DFT results

At the hybrid DFT (HSE06) level, As3In4N (Amm2) shows a volume of 25 A^3/atom.
At the r2SCAN-L level, CuHfRhSn (F-43m) shows a volume of 17 A^3/atom.
According to MS-PBEl, B2Ba3O6P2Sr3 (P-6m2) has a volume of 21 A^3/atom.
According to r2SCAN-L, P2RhRuSr (I-4m2) has a volume of 19 A^3/atom.
At the DFT-PBEsol level, Y3ZrO (Pm-3m) shows a volume of 22 A^3/atom.
According to PET-OMAD-S (machine-learned potential), B2PSb (R3m) has a volume of 15 A^3/atom.
At the PET-OMat-S (machine-learned potential) level, Ti3B2 (P4/mbm) shows a volume of 12 A^3/atom.
At the PET-OMAD-S (machine-learned potential) level, Al4AsN2Sb (Pmm2) (remark: doubtful: it relaxed to a cell whose proportions differ from the given one's by over 8%) shows a volume of 17 A^3/atom.
According to PET-OMat-S (machine-learned potential), Al3BInN5 (R3m) has a volume of 11 A^3/atom.
At the DFT (r2SCAN) level, C3Nb4Ta2 (P3m1) shows a volume of 14 A^3/atom.
According to DFT-PBEsol, MgHgO2 (R-3m) has a volume of 13 A^3/atom.
According to rev-vdW-DF2, ZrNbGe2Sb2 (P4mm) (-2% biaxial strain in the (001) plane) has a volume of 20 A^3/atom.
According to Stillinger-Weber (force field), CdHg2SeTe3Zn (Cm) has a volume of 31 A^3/atom.
According to DFT-PBEsol, dolomite CaMgC2O6 (R-3) (+1% uniaxial strain along [0001]) has a volume of 11 A^3/atom. Experiment gives unstrained CaMgC2O6 (R-3) a volume of 10.65 Å³/atom (diffraction).
At the DFT-PBEsol level, Cu3S2SbTe2 (Cmm2) shows a volume of 22 A^3/atom.
At the mBEEF level, B3InN4 (P-4m2) shows a volume of 8 A^3/atom.
According to hybrid DFT (HSE06), InGa4P3Sb2 (R3m) (+3% biaxial strain in the (0001) plane) has a volume of 26 A^3/atom.
At the PET-MAD-S 1.6 (machine-learned potential) level, KNaO6At2 (R3) shows a volume of 17 A^3/atom.
According to hybrid DFT (HSE06), CaCrOTe (Pmn21) (remark: doubtful) has a volume of 22 A^3/atom.
According to DFT-PBEsol, Cd2HgMgTe4 (P3m1) has a volume of 34 A^3/atom.
According to DFT (LDA), Ti3TaN (Pm-3m) has a volume of 14 A^3/atom.
At the DFT (r2SCAN) level, BaCa2Br6 (P-31m) (+2.4% uniaxial strain along [0001]) shows a volume of 37 A^3/atom.
According to DFT-PBEsol, InAl2PAs2 (Immm) has a volume of 19 A^3/atom.
According to PET-OMat-S (machine-learned potential), InS (Pnnm) (+0.5% biaxial strain in the (100) plane) has a volume of 27 A^3/atom. When unstrained InS (Pnnm) is measured, the volume is 23.29 Å³/atom (diffraction).